PET-MAD-S 1.6 (machine-learned potential) predicts that MgRhSi (space group P-62m, no. 189) has an elastic stiffness c11 of 123.5 GPa, an elastic stiffness c12 of 152.6 GPa, an elastic stiffness c13 of 92.74 GPa, an elastic stiffness c33 of 195.4 GPa and an elastic stiffness c44 of 51.45 GPa. TASK predicts that titanium(IV) oxide (space group Pca21, no. 29) (on the lattice of HfO2) has a calculated direct band gap of 2.858 eV. In the lab, unstrained TiO2 (anatase, I41/amd) shows a smallest direct gap of 3.98 eV (experiment quoted from earlier work). r²SCAN50 gives Au2ZnGeS4 (space group I-42m, no. 121) a calculated direct band gap of 3.403 eV. HSE predicts that B3AlP3As (space group Amm2, no. 38) has a calculated direct band gap of 0.793 eV. AM05 predicts that LiTiPdIn (space group F-43m, no. 216) has a calculated VBM–CBM gap of 0.63 eV. MACE-MPA-0+D3(BJ) (machine-learned potential) predicts that Mg3PBrI2 (space group Pm, no. 6) has a G_Hill of 9.78 GPa, a modulus of elasticity (Hill average) of 25.82 GPa, a polycrystalline Poisson's ratio ν (Hill average) of 0.319, a longitudinal wave velocity of the polycrystalline aggregate of 3.300 km/s, a vt (polycrystal) of 1.700 km/s and a Debye characteristic temperature from elastic data of 181.1 K. HSE gives Sc2AlF9 (space group P-3m1, no. 164) (-2.4% biaxial strain in the (0001) plane) a calculated VBM–CBM gap of 8.98 eV. GGA-PBEsol predicts that K2Be2PAs (space group P-6m2, no. 187) (remark: without LO-TO splitting) has a maximum zone-center phonon frequency (no LO-TO splitting) of 588 cm^-1. DFT-LDA predicts that KRbCrH5 (space group Pmmm) (remark: not the ground state; doubtful: it includes the strain energy of another functional's geometry) has an energy of mixing ΔE_mix (reference states: Rb2CrH5 and K2CrH5, both in space group P4/mmm) of -0.135 meV atom⁻¹. GGA-PBEsol predicts that Cd5ZnTeS3Se2 (space group Cm, no. 8) has a K0 of 55 GPa. GGA-PBEsol predicts that ScPd4Au (space group F-43m, no. 216) has a K0 of 169 GPa. r²SCAN gives Mg2ZnCdTe4 (space group Pm, no. 6) (-2.4% biaxial strain in the (001) plane) a static dielectric constant of 8.6. GGA-PBEsol predicts that YCuP2 (space group I-4m2, no. 119) has a density of states within about 0.2 eV of the Fermi energy of 0.266 states/eV per atom, a Fermi-surface average of vF of 4.654 10⁵ m/s, a G_Hill of 66.84 GPa, a modulus of elasticity (Hill average) of 166.8 GPa, an elastic stiffness c11 of 195.4 GPa and an elastic stiffness c12 of 86.64 GPa. r²SCAN predicts that Na2Cu2TiTe4 (space group C2/m, no. 12) has a formation energy of -0.68 eV atom⁻¹. r²SCAN predicts that ZrHfSn (space group P4/nmm) has a density of states within about 0.2 eV of the Fermi energy of 0.696 states/eV per atom, a directionally averaged bare plasma frequency of 3.818 eV, an ωp (basal plane) of 4.478 eV, an intraband plasma energy for polarisation parallel to the c axis of 1.904 eV, a ρ0λ averaged over transport directions of 15.39 10⁻¹⁶ Ω m² and an ab-plane ρ × λ of 11.30 10⁻¹⁶ Ω m². PET-OMat-S (machine-learned potential) predicts that KTaAs2 (space group I-42d, no. 122) (+1.6% biaxial strain in the (001) plane) has a lowest optical phonon frequency at Γ (imaginary shown as negative) of 24.40 cm^-1.